First-principles data

Compound & Space group & Case & Functional & Remark & Calculated band gap [eV] & lab value \\
\hline
Pb$_{3}$S$_{2}$Se & P$\bar{3}$m1 & +1.5% uniaxial deformation along [11$\bar{2}$0] & GGA-PBEsol & doubtful: the gap is so narrow that the bands may be crossed or inverted & 0.10 & - \\
ClO$_{4}$Rb & F$\bar{4}$3m & - & GW (G₀W₀@PBE) & - & 8.43 & - \\
Li4ZrS3O & Cmc21 & -0.8% uniaxial strain along [100] & HSE06@PBE & - & 3.85 & - \\
ZrAl intermetallic & Pm$\bar{3}$m & - & GGA-PBE & - & 0.00 & ZrAl (Cmcm): band gap = 0 eV (metallic, no gap) \\
Al2GaInN4 & Cm & +1.5% uniaxial strain along [001] & GLLB-SC & - & 2.72 & - \\
chalcopyrite CuInS2 & I-42d & - & MS2 & doubtful: so small a gap may close between the k-points & 0.08 & band gap = 1.5 eV (tetragonal, direct) \\
LiScTe4 & P21/c & +2.25% shear strain between [010] and [001] & HSE & - & 0.58 & - \\
AlGaS3 & R32 & - & SCAN & - & 1.72 & - \\
Ga2Al3N5 & R3m & - & GGA-PBE & - & 2.87 & Al0.6Ga0.4N (alloy, wurtzite, P63mc): band gap = 4.72 eV (film, 295 K, optical transmission) \\
cubic titania & Fm$\bar{3}$m & - & GGA-PBEsol & - & 1.13 & TiO2 (phase not stated): band gap = 3.22 eV \\
Ga$_{2}$In$_{2}$Se$_{3}$Te & Fmm2 & - & vdW-DF-C09 & - & 0.00 & - \\
LaBiGa2O6 & P4/mmm & at 10 GPa & GGA-PBE & - & 2.77 & - \\
WMoTa2S8 & P3m1 & - & LDA & - & 0.00 & - \\
Ba3HfTi2O9 & Pmm2 & - & B3LYP & - & 3.91 & - \\
Ga$_{2}$Se$_{2}$Te & R$\bar{3}$m & cell parameters taken from Sb$_{2}$Se$_{2}$Te & r²SCAN+rVV10 & - & 0.00 & - \\
InGa3Se2S2 & P3m1 & - & PBE0 & - & 2.50 & - \\
yttrium gallium nitride (YGa$_{2}$N$_{3}$) & P2$_{1}$/m & - & HSE & - & 2.18 & - \\
O$_{8}$SiSn$_{3}$ & Immm & - & LDA & - & 1.43 & - \\
Mo2SSe3 & P-6m2 & - & GFN1-xTB (tight binding) & doubtful: it relaxed to a cell whose proportions differ from the given one's by over 8% & 0.37 & - \\
HfPtSe4 & P2/m & +1% biaxial strain in the (100) plane, other dimensions held & mBJ & - & 0.66 & - \\
BaLaLiO$_{6}$Te & F$\bar{4}$3m & pressure: 8 GPa & GGA-PBEsol & - & 3.64 & - \\
Hg2Zn2SeSTe2 & P3m1 & - & B3LYP & - & 0.91 & - \\
strontium titanium tantalum oxide (Sr$_{2}$TiTaO$_{6}$) & P4/mmm & ε$_{biax}$ = +0.75% in the (001) plane & GGA-PBEsol & - & 0.00 & - \\
wurtzite boron phosphide & - & -1.5% uniaxial deformation along [11$\bar{2}$0] & HSE & - & 1.57 & unstrained BP (adamantine, F-43m): band gap = 2.0 eV (300 K) \\